La₃Cu₂Sn₄ (C2/m, no. 12), -1% biaxial strain parallel to (100)
functional: HISS
theoretical E_gap: 0.00 eV

BiSbSe₂Te (P3m1, no. 156), at the lattice parameters of InSbSe₂Te
functional: vdW-DF3-opt2
theoretical E_gap: 0.42 eV
measured: unstrained BiSbSe2Te (tetradymite solid solution, R-3m): band gap 0.3 eV (77 K, scanning tunneling spectroscopy)

Ti₄Mo₃ (Cm, no. 8), external pressure of 5 GPa
functional: r2SCAN+D3(BJ)
theoretical E_gap: 0.00 eV

GeIBr (C2/m)
functional: DD-PBE0
theoretical E_gap: 2.82 eV

Tl₂MnSiSe₄ (I4̄2m, no. 121)
functional: MS-B86bl
theoretical E_gap: 0.72 eV

Mn₃Pt (P4̄m2, no. 115), under uniaxial strain of +1.6% in the [100] direction, other dimensions fixed
functional: PBEsol+DMFT
theoretical E_gap: 0.00 eV
measured: unstrained Mn3Pt (cubic L1_2, Pm-3m): band gap 0 eV (metallic, no gap)

LuOF (R3̄m, no. 166), at the lattice parameters of DyOF
functional: DFT-PBEsol
theoretical E_gap: 4.77 eV

CoAuSn₆ (R3̄, no. 148)
functional: DFT-PBEsol
theoretical E_gap: 0.00 eV

MnCdAl₂ (I4/mmm, no. 139), at the lattice parameters of MnGaAl₂
functional: DFT-HSE06
theoretical E_gap: 0.00 eV

In₅As₃S₃ (Pmm2, no. 25), +2.4% biaxial strain parallel to (010)
functional: DFT-HSE06
theoretical E_gap: 1.02 eV

NiGaF₆ (R3̄, no. 148), spins antiparallel between neighbouring (101̄1) planes
functional: DFT-PBEsol
remark: doubtful: the cells may be in different spin or electronic states, so their differences needn't come from the stated change
theoretical E_gap: 0.29 eV

ordered Mg₀.₅Zn₀.₅Te (Pmn2₁, no. 31), ε_[100] = +2%, uniaxial
functional: DFT-PBEsol
theoretical E_gap: 1.62 eV

Hf2O3 (C2/m), -1.5% uniaxial strain along [010]
functional: DFT-HSE06
theoretical E_gap: 0.00 eV

NaTaF₃ (Imma, no. 74), at the lattice parameters of NaVF₃
functional: DFT-PBEsol
remark: doubtful: a missing or small moment may come from starting with too little spin, or none
theoretical E_gap: 0.00 eV

Co5Si (P-62m)
functional: DFT-r2SCAN
theoretical E_gap: 0.00 eV

Ni₃C (R3̄c, no. 167)
functional: PBEsol+DMFT
theoretical E_gap: 0.00 eV

chalcopyrite CdSnP₂ (I4̄2d, no. 122), -2% biaxial strain parallel to (100)
functional: DFT-HSE06
theoretical E_gap: 1.25 eV
measured: unstrained CdSnP2 (chalcopyrite, I-42d): band gap 1.17 eV (direct, lowest interband transition A)

Mn₄AuC₂As (P6̄m2, no. 187)
functional: HISS
theoretical E_gap: 0.00 eV

In₂AlAs₃ (I4/mmm, no. 139)
functional: DFT-PBEsol
theoretical E_gap: 0.00 eV

BaPbSnO₄ (Cmc2₁, no. 36)
functional: GAM
theoretical E_gap: 2.67 eV

Ta₄Mo₃ (P6/mmm, no. 191)
functional: r2SCAN-L
theoretical E_gap: 0.00 eV

NaLiWO4 (I-4)
functional: DFT-r2SCAN
theoretical E_gap: 5.67 eV

GaInPAs (Pmm2), at 0.5 GPa
functional: DFT-HSE06
theoretical E_gap: 1.17 eV

HfNb3CN2 (Imm2)
functional: mBEEF
theoretical E_gap: 0.00 eV

WC-type RuB, ε_[112̄0] = -0.8%, uniaxial
functional: DFT-r2SCAN
theoretical E_gap: 0.00 eV

CuLaOTe (P4/nmm, no. 129)
functional: DFT-HSE06
theoretical E_gap: 2.24 eV
measured: band gap 2.3 eV (ZrCuSiAs type)

Ag2GeSiTe4 (Ama2)
functional: DFT-HSE06
theoretical E_gap: 0.20 eV

K₄CdCl₆ (R3̄c, no. 167), -3% biaxial strain parallel to (0001)
functional: evGW0@r2SCAN
theoretical E_gap: 7.20 eV

Ti₂Co₄AlCu (P4/mmm, no. 123), external pressure of 10 GPa
functional: DFT-r2SCAN
theoretical E_gap: 0.00 eV

C12H6N2O2S2 (P21/c), at 2 GPa
functional: r2SCAN0
theoretical E_gap: 2.29 eV

SnF₂ (P4/nmm, no. 129), at the lattice parameters of PbF₂
functional: HISS
theoretical E_gap: 4.65 eV

CH₈N₄O₄S (P1̄, no. 2), external pressure of 1.5 GPa
functional: optB88-vdW
theoretical E_gap: 5.26 eV